Q: What does DFT (r2SCAN) give for Ta4VW (space group Pmmm) (1 + 1 superlattice)?
A: The average distance d_avg from W to the 8 nearest atoms is 2.777 Å.

Q: What does rev-vdW-DF2 give for PNBrCl (space group Cm) (1 + 1 superlattice)?
A: The average volume per atom is 25.1 A^3/atom.

Q: What does AM05 give for tetragonal Y6Ga2CN (space group P4/mmm) ((1+1) SL)?
A: The DOS within ~0.4 eV of EF is 0.326 states/eV per atom.

Task: estimate the r²SCAN+SOC result for orthorhombic Ca4Pt4ZnCd (space group Pmmn) ((2+2) SL) (remark: doubtful: it includes the strain energy of another functional's geometry).
Answer: E_form -0.89 eV per atom

Q: What does SevenNet-0 (machine-learned potential) give for orthorhombic Pt5In (space group Cmmm)?
A: The E_form is -0.22 eV per atom.

Task: estimate the DFT (r2SCAN) result for CrB-type YGe.
Answer: E_form -1.00 eV per atom

Q: What does DFT-PBEsol give for tetragonal HfTiRhAu3 (space group P4mm) ((2+2) SL)?
A: The E_form is -0.61 eV per atom.

Q: What does r²SCAN+rVV10 give for monoclinic K2Rh2SeS3 (space group Cm) (remark: doubtful: it includes the strain energy of another functional's geometry)?
A: The E_form is -0.95 eV per atom.

Q: What does DFT (r2SCAN) give for α-silver aluminum oxide (remark: doubtful)?
A: The hole eff. mass (directional harmonic avg.) is 1.172 m_0.

Task: estimate the DFT (r2SCAN) result for Sr6SeTeS4 (space group C2) (remark: doubtful).
Answer: electron effective mass m* 0.40 m_0

Q: What does DFT-PBEsol give for trigonal In2AlGaN3As (space group P3m1) ((1+1) SL)?
A: The average volume per atom is 15.7 A^3/atom.

Q: What does DFT (LDA) give for a nanosheet of nickel(II) telluride (remark: doubtful: it includes the strain energy of another functional's geometry)?
A: The E_form is -0.01 eV per atom.

Task: estimate the DFT-PBEsol result for tetragonal yttrium chromate(V) (space group I4_1/amd).
Answer: average volume per atom 13.0 A^3/atom
Experiment gives YCrO4 (I41/amd) a volume of 13.17 Å³/atom (diffraction).

Q: What does rev-vdW-DF2 give for rhombohedral vanadium diselenide (space group R3m)?
A: The DOS within ~0.4 eV of EF is 0.611 states/eV per atom, the spin polarisation in the vicinity of the Fermi level is -11.60 % and the largest atomic spin magnetic moment is 0.745 Bohr magnetons.

Task: estimate the WC result for monoclinic Ir2SiGeP2 (space group Pm) ((2+2) SL).
Answer: average volume per atom 15.4 A^3/atom

Task: estimate the HSEsol+SOC result for monoclinic Nb2Se3 (space group P2_1/m).
Answer: DOS within ~0.4 eV of EF 0.337 states/eV per atom